According to r²SCAN, La<sub>2</sub>CF (space group R-3m) has a phonon mean free path at which the normalized cumulative κ<sub>L</sub> reaches 0.5 (BTE with r2SCAN, T = 300 K) of 15.6 nm and a r2SCAN BTE 4ph share of heat-carrying phonon scattering at T = 300 K of 13.0 %.
At the HSE06 level, ZrPtSn (space group F-43m) shows a calculated direct band gap of 2.17 eV.
According to r²SCAN, the (111) surface of ReSi (space group P213) has a γ<sub>surf</sub> of 2.44 J m⁻².
At the r2SCAN+rVV10 level, the (10-17) surface of Ga<sub>3</sub>Se (space group R-3m) shows a γ<sub>surf</sub> of 0.54 J m⁻².
At the HSE06 level, Al<sub>14</sub>Ca<sub>11</sub>O<sub>32</sub> (space group C2) shows a net magnetization of 0.00 Bohr magnetons per atom.
At the r²SCAN level, LuSeO<sub>3</sub>Cl (space group Pnma) shows a heat of formation of -2.19 eV per atom.
At the r2SCAN+rVV10 level, AlB2-type hafnium diboride (space group P6/mmm) shows a cell volume per atom of 9.8 Å^3/atom. Measurements on HfB2 (P6/mmm) find a volume of 9.90 Å³/atom (diffraction).
At the r²SCAN level, In<sub>5</sub>AgTe<sub>8</sub> (space group P-42m) shows a net magnetization of 0.00 Bohr magnetons per atom.
At the HSE06 level, MoSc<sub>3</sub>N<sub>4</sub> (space group I-43m) shows a calculated direct band gap of 1.58 eV.
According to r2SCAN+rVV10, tetradymite-type Sb<sub>2</sub>Te<sub>2</sub>S has a phonon mean free path at which the normalized cumulative κ<sub>L</sub> reaches 0.5 (BTE with r2SCAN, T = 300 K) of 15.5 nm and a r2SCAN BTE 4ph share of heat-carrying phonon scattering at T = 300 K of 14.1 %.
At the PBEsol, with HSE06's band energies level, spinel Sc<sub>2</sub>ZnS<sub>4</sub> shows an acoustic-phonon share of the inverse hole mobility 1/μ<sub>h</sub> (nearest 5%) of 5 %, a momentum relaxation time τ<sub>m</sub> for holes of 23 fs, a mobility of holes along the most favourable axis, computed using full matrix elements of 48 cm²/(V s), an absolute value of the Seebeck coefficient S at p = 10¹⁸ cm⁻³ (p-type, same model) of 480 μV K⁻¹, a density of states effective mass m*<sub>d</sub> of holes from HSE06 bands of 1.22 m_0 and a μ(m*<sub>DOS</sub>/m<sub>0</sub>)^(3/2) for holes of 64 cm²/(V s).
According to r²SCAN, γ-C2S (space group Pnma) has a κ<sub>lat</sub> along the a axis at 300 K from the phonon Boltzmann equation in r2SCAN of 5.28 W/m-K, a phonon thermal conductivity along b at 300 K from r²SCAN Boltzmann transport calculations of 8.13 W/m-K, a κ<sub>L</sub> along c at 300 K (r2SCAN-BTE) of 8.92 W/m-K, a phonon mean free path at which the normalized cumulative κ<sub>L</sub> reaches 0.5 (BTE with r2SCAN, T = 300 K) of 30.3 nm, a κ<sub>L</sub> (avg., isotopically pure, 300 K, r2SCAN-BTE) of 7.56 W/m-K and a r2SCAN BTE 4ph share of heat-carrying phonon scattering at T = 300 K of 4.2 %.